Calculated properties

NaO2Br [P21/c], neutral O interstitial, 32-atom cell by DD-r2SCANH => calculated largest E$_g$ near the Fermi energy 5.340 eV, calculated gap between the highest occupied and lowest unoccupied levels 5.340 eV
tetragonal InGa$_6$As$_7$ [I$\bar{4}$m2] by TASK => calculated largest E$_g$ near the Fermi energy 1.336 eV, calculated gap between the highest occupied and lowest unoccupied levels 1.336 eV
orthorhombic In$_6$GaP$_7$ [Imm2] by DFT (r2SCAN) => calculated largest E$_g$ near the Fermi energy 1.099 eV, calculated gap between the highest occupied and lowest unoccupied levels 1.099 eV
In4Se3S [P63mc], As substituting for S, 1 in 6 by HSE06+D3(BJ) => calculated largest E$_g$ near the Fermi energy 0.595 eV, calculated gap between the highest occupied and lowest unoccupied levels 0.066 eV, largest single-site spin moment (m$_{max}$) 0.282 μB
YSc2N3 [Pmmn], Al substituting for Sc (site 1 of 2), 1 in 8 by r2SCAN+rVV10 => calculated largest E$_g$ near the Fermi energy 0.476 eV, calculated gap between the highest occupied and lowest unoccupied levels 0.476 eV
orthorhombic lutetium orthoaluminate (LuAlO$_3$) [Imma], germanium dopant on an aluminum site (Ge$_{Al}$), 1 in 8 by TASK => calculated largest E$_g$ near the Fermi energy 6.213 eV, calculated gap between the highest occupied and lowest unoccupied levels 0.000 eV
monoclinic Pb$_2$OClI [C2/m] by DFT (LDA) => calculated largest E$_g$ near the Fermi energy 1.747 eV, calculated gap between the highest occupied and lowest unoccupied levels 1.747 eV
trirutile nickel tantalate, tellurium dopant on a tantalum site (Te$_{Ta}$), 1 in 8 by HISS (remark: doubtful: the moment doesn't fit the electron count, so bands are partly filled on this k-mesh) => calculated largest E$_g$ near the Fermi energy 2.876 eV, calculated gap between the highest occupied and lowest unoccupied levels 0.000 eV, total magnetization of the cell 8 μB, largest single-site spin moment (m$_{max}$) 1.781 μB
orthorhombic Sc$_2$S$_2$Se [Immm], phosphorus dopant on a selenium site (P$_{Se}$), 1 in 7 by hybrid DFT (HSE06) => calculated largest E$_g$ near the Fermi energy 1.305 eV, calculated gap between the highest occupied and lowest unoccupied levels 1.305 eV, total magnetization of the cell 1 μB, largest single-site spin moment (m$_{max}$) 0.564 μB
orthorhombic hafnium titanate (HfTiO$_4$) [Pnc2], neutral hafnium antisite on the titanium site (Hf$_{Ti}$), 24-atom cell by hybrid DFT (HSE06) => calculated largest E$_g$ near the Fermi energy 5.122 eV, calculated gap between the highest occupied and lowest unoccupied levels 5.122 eV [lab value: HfTiO4 (orthorhombic, Pbcn): optical gap = 3.42 eV (nanostructure, nanocrystalline sputtered film, allowed indirect transition, optical transmission)]
orthorhombic manganese(II) selenate (MnSeO$_4$) [Pnma], nitrogen dopant on an oxygen site (N$_{O}$) (2-fold site), 6.25% N by r2SCANh (remark: not the ground state) => calculated largest E$_g$ near the Fermi energy 1.438 eV, calculated gap between the highest occupied and lowest unoccupied levels 1.438 eV, total magnetization of the cell 19 μB, largest single-site spin moment (m$_{max}$) 4.601 μB
orthorhombic MgCd$_2$SSe$_2$ [Immm] by DFT (r2SCAN) => calculated largest E$_g$ near the Fermi energy 0.707 eV, calculated gap between the highest occupied and lowest unoccupied levels 0.707 eV
monoclinic MgZn$_3$S$_4$ [Cm], gallium dopant on a zinc site (Ga$_{Zn}$) (site 1 of 3), 1 in 12 by DFT-PBEsol (remark: doubtful: the moment doesn't fit the electron count, so bands are partly filled on this k-mesh) => calculated largest E$_g$ near the Fermi energy 1.658 eV, calculated gap between the highest occupied and lowest unoccupied levels 0.000 eV [lab value: Zn0.75Mg0.25S (alloy, P63mc): band gap = 3.95 eV (film, 300 K, optical transmission)]
orthorhombic Cs$_2$PtSSe [Imm2] by SCAN => calculated largest E$_g$ near the Fermi energy 1.465 eV, calculated gap between the highest occupied and lowest unoccupied levels 1.465 eV
In2Ge2O7 [Fd-3m], Br substituting for O (4-fold site), 1 in 28 by r2SCAN+rVV10 => calculated largest E$_g$ near the Fermi energy 1.597 eV, calculated gap between the highest occupied and lowest unoccupied levels 0.000 eV [lab value: undoped In2Ge2O7 (C2/m): band gap = 4.43 eV]
trigonal Cd$_4$Zn$_2$S$_3$Te$_3$ [P3m1] by hybrid DFT (HSE06) => calculated largest E$_g$ near the Fermi energy 0.992 eV, calculated gap between the highest occupied and lowest unoccupied levels 0.992 eV
monoclinic LaCO [C2/m], yttrium dopant on a lanthanum site (Y$_{La}$), 1 in 8 by DFT-PBEsol => calculated largest E$_g$ near the Fermi energy 2.845 eV, calculated gap between the highest occupied and lowest unoccupied levels 2.845 eV
tetragonal Bi$_2$MoO$_6$ [P4$_2$/mnm] by DFT (r2SCAN) => calculated largest E$_g$ near the Fermi energy 1.054 eV, calculated gap between the highest occupied and lowest unoccupied levels 1.054 eV [lab value: Bi2MoO6 (orthorhombic Aurivillius, Pca21): optical gap = 2.7 eV (approximate)]
H6IrK2Rb [Fm-3m, No. 225] by rev-vdW-DF2 => calculated largest E$_g$ near the Fermi energy 3.263 eV, calculated gap between the highest occupied and lowest unoccupied levels 3.263 eV
monoclinic CsCdInP$_2$ [C2/m], sulfur dopant on a phosphorus site (S$_{P}$) (3-fold site), 1 in 12 by hybrid DFT (HSE06) => calculated largest E$_g$ near the Fermi energy 1.003 eV, calculated gap between the highest occupied and lowest unoccupied levels 0.000 eV
RbAgI2 [I-4m2] by MGGAC => calculated largest E$_g$ near the Fermi energy 3.466 eV, calculated gap between the highest occupied and lowest unoccupied levels 3.466 eV
Ca6ZrSe8 [Fm-3m], neutral Ca interstitial, 30-atom cell by hybrid DFT (HSE06) (remark: doubtful: the run may have ended in a false, metastable or unconverged electronic or spin state) => calculated largest E$_g$ near the Fermi energy 2.039 eV, total magnetization of the cell 0.500 μB, largest single-site spin moment (m$_{max}$) 0.197 μB
cubic silver tetracyanoborate (AgBC$_4$N$_4$) [P$\bar{4}$3m], chlorine dopant on a silver site (Cl$_{Ag}$), 1 in 4 by DFT-PBEsol => calculated largest E$_g$ near the Fermi energy 2.961 eV, calculated gap between the highest occupied and lowest unoccupied levels 2.961 eV
orthorhombic copper(I) gallium oxide (CuGaO$_2$) [Pna2$_1$] by hybrid DFT (HSE06) => calculated largest E$_g$ near the Fermi energy 0.964 eV, calculated gap between the highest occupied and lowest unoccupied levels 0.964 eV [lab value: band gap = 1.47 eV (powder, diffuse reflectance absorption edge)]